Computed values

r²SCAN+rVV10 gives montroydite (mercury monoxide) in Pnma, #62 a volume per atom of 16 A^3/atom. In experiments on it, the volume is 16.07 Å³/atom (diffraction). DFT-PBEsol predicts that Pd3Be2P in P4/mmm has a volume per atom of 13 A^3/atom. DFT-r2SCAN predicts that NaZr6AlBi in P4/nmm has a volume per atom of 24 A^3/atom. r²SCAN+rVV10 gives As2Cs6SeZn in R-3m, #166 a volume per atom of 46 A^3/atom. r²SCAN+rVV10 gives CdCl2H4I2O in C2/m, #12 a volume per atom of 22 A^3/atom. r²SCAN+U predicts that Ca3CeNaO13V3 in P-1, #2 has a volume per atom of 14 A^3/atom. SCAN gives YBi3O6 in R3 a volume per atom of 17 A^3/atom. DFT-r2SCAN predicts that Ru15SbTi16 in Fm-3m, #225 has a volume per atom of 15 A^3/atom. DFT-HSE06 predicts that Hg8Cd7PdO16 in P-1 has a volume per atom of 16 A^3/atom. DFT-r2SCAN predicts that CsPt2Sn3 in P-3m1, #164 has a volume per atom of 28 A^3/atom. DFT-r2SCAN predicts that AlSbTeZn in Pmn2_1, #31 has a volume per atom of 29 A^3/atom. r²SCAN+rVV10 predicts that AlBa3H2NO3 in Pnma, #62 has a volume per atom of 16 A^3/atom. r²SCAN+U gives Mg4O14W3 in C2/c, #15 a volume per atom of 11 A^3/atom. r²SCAN+rVV10 predicts that Li2MgSe4Sn2 in R3m, #160 has a volume per atom of 23 A^3/atom. DFT-r2SCAN gives EuO19Ta7 in P321, #150 a volume per atom of 12 A^3/atom. r²SCAN+rVV10 gives AlB3O6 in P21/c a volume per atom of 9 A^3/atom.